HISS run on rhombohedral ZrS2 [R-3m] finished: calculated smallest direct gap = 3.002 eV, directional harmonic mean hole mass ⟨1/mh*⟩⁻¹ = 0.829 m_0
HSE06+D3 run on monoclinic ordered SnS1.5Te0.5 [C2/m], ultrathin sheet, 1L finished: calculated smallest direct gap = 1.349 eV
DFT-HSE06 run on triclinic PdSeICl [P-1], ultrathin sheet, thickness of 2 layers (remark: doubtful: the cells may differ in a second way, such as a distortion that only some of them made, so their differences needn't come from the stated change) finished: calculated smallest direct gap = 1.902 eV
DFT-r2SCAN run on tetragonal WRh2O6(001) surface [P42/mnm], slab thickness = 18.0 Å (remark: doubtful: the gap is so narrow that the bands may be crossed or inverted) finished: calculated smallest direct gap = 0.148 eV
BEEF-vdW run on trigonal In4NP3(11-20) surface [P3m1], slab thickness = 8.0 Å finished: calculated smallest direct gap = 0.914 eV
DFT-HSE06 run on orthorhombic AgScSe2 [P212121] finished: calculated smallest direct gap = 1.728 eV
DFT-r2SCAN run on MgAs2, film, in (001) orientation,, thickness of about 8 Å, with substitution of the outermost As by Bi finished: calculated smallest direct gap = 1.279 eV
HSE06+D3 run on In4Se3S [Pm], sheet, 1 layer finished: calculated smallest direct gap = 2.490 eV
DFT-HSE06 run on trigonal ordered Mg0.25Cd0.5Hg0.25Te(11-20) surface [P3m1], slab thickness = 11.5 Å finished: calculated smallest direct gap = 1.992 eV
v2-sregTM run on orthorhombic BiInO4(010) surface [Cmmm], slab thickness = 10.6 Å finished: calculated smallest direct gap = 0.337 eV
DFT-HSE06 run on orthorhombic ordered In0.2Ga0.2Al0.6Sb [Imm2] finished: calculated smallest direct gap = 1.271 eV
DFT-HSE06 run on orthorhombic PdCs2Te2(100) surface [Immm], slab thickness = 4.1 Å finished: calculated smallest direct gap = 1.254 eV
DFT-PBEsol run on cubic WCaRa2O6(110) surface [Fm-3m], slab thickness = 9.0 Å (remark: doubtful: the cell isn't fully relaxed) finished: calculated smallest direct gap = 2.416 eV
HISS run on NbVO5 [P21/m], (010) surface, 3.7 Å film finished: calculated smallest direct gap = 4.631 eV
DFT-PBEsol run on trigonal ordered LiBa0.5Sr0.5Bi(11-20) surface [P-3m1], slab thickness = 9.9 Å finished: calculated smallest direct gap = 0.584 eV
BLYP run on orthorhombic Sr3SiO(001) surface [Pnma], slab thickness = 14.1 Å (remark: doubtful: the gap is so narrow that the bands may be crossed or inverted) finished: calculated smallest direct gap = 0.053 eV [measured: Sr3SiO (Pnma): optical gap = 0.84 eV (from a Tauc plot for a direct gap, at room temperature, by diffuse reflectance, on a pressed powder)]
DFT-PBEsol run on HgZnS2 [Pmn21], (110) surface, 10.6 Å film finished: calculated smallest direct gap = 0.930 eV
rMS-RPBEl run on orthorhombic ordered CdS0.5Se0.5(100) surface [Pmmn], slab thickness = 3.9 Å finished: calculated smallest direct gap = 1.326 eV
GW (G₀W₀@r2SCAN) run on orthorhombic ordered K0.5Li0.5CuBr2 [I222] finished: calculated smallest direct gap = 4.498 eV
DFT-HSE06 run on orthorhombic NiMgO3(100) surface [Pnma], slab thickness = 10.2 Å finished: calculated smallest direct gap = 1.187 eV
HSE12s run on LiO2 [Pbca] finished: calculated smallest direct gap = 2.099 eV
DFT-HSE06 run on RbNa2Bi [Fm-3m], (110) surface, 11.3 Å film finished: calculated smallest direct gap = 0.378 eV
DFT (LDA) run on monoclinic WSi2O6 [C2/c] (remark: doubtful: the gap is so narrow that the bands may be crossed or inverted) finished: calculated smallest direct gap = 0.106 eV
LAK run on trigonal Mg2SrP2(11-20) surface [P-3m1], slab thickness = 12.8 Å finished: calculated smallest direct gap = 2.249 eV